| compound | symmetry | case | theory | remark | result | measured |
|---|---|---|---|---|---|---|
| MgSrNF | R3m | - | PET-MAD-S 1.6 (machine-learned potential) | - | volume 19 Å³/atom | - |
| MgSn5Te6 | #12 | - | r2SCAN meta-GGA | without LO-TO splitting | highest zone-center phonon frequency 162 cm-1 | - |
| CdO | F-43m | - | r2SCAN meta-GGA | - | volume 17 Å³/atom | CdO (Fm-3m): volume 12.94 Å³/atom (diffraction) |
| Mg3Cu2In | #123 | +1.5% (001) biaxial strain | HSE12 | - | volume 18 Å³/atom | - |
| Zr4PtZn | #65 | - | r2SCAN+SOC | - | calculated band gap 0.0 eV | - |
| Ta2CrMn2V | #12 | - | r2SCAN meta-GGA | doubtful | net magnetic moment 0.4 μB/atom | - |
| BaGa3Cd | #107 | - | DFT (PBEsol) | - | volume 23 Å³/atom | - |
| ZrAlC2 | #123 | - | HSE06 hybrid DFT | - | volume 12 Å³/atom | - |
| LaCoPoO6 | #149 | - | r2SCAN meta-GGA | doubtful | hole mass (harmonic mean over directions) 3.216 m_e | - |
| ordered Mg0.75Hg0.25S0.75Te0.25 | #25 | - | DFT (PBEsol) | - | mean electron effective mass 0.17 m_e | - |
| Al3GaO4 | P1 | +2.4% uniaxial strain along [001], other dimensions held | r2SCAN meta-GGA | without LO-TO splitting | highest zone-center phonon frequency 725 cm-1 | - |
| Ba5Ca | #123 | - | AM05 | - | density of states within about 0.4 eV of the Fermi level 1.166 states/eV per atom | - |
| Cu3Sn2Pb | #155 | in the unit cell of Ir3Sn2Pb | HSE06 hybrid DFT | doubtful | density of states within about 0.4 eV of the Fermi level 0.301 states/eV per atom | - |
| BaAl2Ge2 | #69 | - | HSE06 hybrid DFT | doubtful: it relaxed to a cell whose proportions differ from the given one's by over 8% | density of states within about 0.4 eV of the Fermi level 0.176 states/eV per atom | - |
| Ga7P2As3Sb2 | #160 | in the unit cell of In7P2As3Sb2 | DFT (PBEsol) | - | lowest optical phonon at the zone centre (negative if imaginary) 29.98 cm⁻¹ | - |
| InGaNAs | #160 | - | r2SCAN meta-GGA | - | formation energy 0.0 eV/atom | - |